DFT (PBEsol) predicts that GeSi3 (space group P3m1, trigonal) (at 8 GPa) (remark: without LO-TO splitting) has a highest phonon wavenumber at q = 0 (without LO–TO splitting) of 534 cm^-1. Experiment gives Si0.75Ge0.25 (diamond-type random alloy, Fd-3m) a highest zone-centre phonon of 502 cm⁻¹ (film, 300 K, Raman scattering). DFT (PBEsol) predicts that Rb2SnTeO6 (space group R3, rhombohedral) (remark: doubtful) has a direction-averaged hole mass m_h (harmonic mean) of 4.644 m_e. SevenNet-0 (machine-learned potential) predicts that Ca4SeSF4 (space group C2/m, monoclinic) has a formation enthalpy of -3.14 eV per atom. Stillinger-Weber (force field) gives Cd4HgS4Se (space group R3m) a C44 of 32.36 GPa, a VRH Poisson's ratio of 0.251, a v_L (polycrystal) of 4.373 km s⁻¹, a shear sound speed (polycrystalline) of 2.520 km s⁻¹ and a Debye temperature from elastic constants of 283.2 K. vdW-DF gives CaLaTi4Ir6 (space group I4/mmm, tetragonal) a mean density of states in a window of roughly ±0.4 eV centred on E_F of 0.599 states/eV per atom. DFT (r2SCAN) predicts that MgGa4As4Se (space group R3m, rhombohedral) has an atomic volume of 23.5 A^3/atom. DFT (PBEsol) gives SrIrZn (space group P-6m2, hexagonal) a direction-averaged resistivity scaling figure of merit (ρ_0λ) of 18.54 10⁻¹⁶ Ω m², an ab-plane ρ × λ of 14.50 10⁻¹⁶ Ω m², a ρ × λ parallel to the c axis of 41.88 10⁻¹⁶ Ω m², a VRH Poisson's ratio of 0.319, a v_L (polycrystal) of 3.647 km s⁻¹ and a shear sound speed (polycrystalline) of 1.879 km s⁻¹. DFT (r2SCAN) predicts that Zr5ScC3 (space group Cm, monoclinic) has an atomic volume of 17.4 A^3/atom.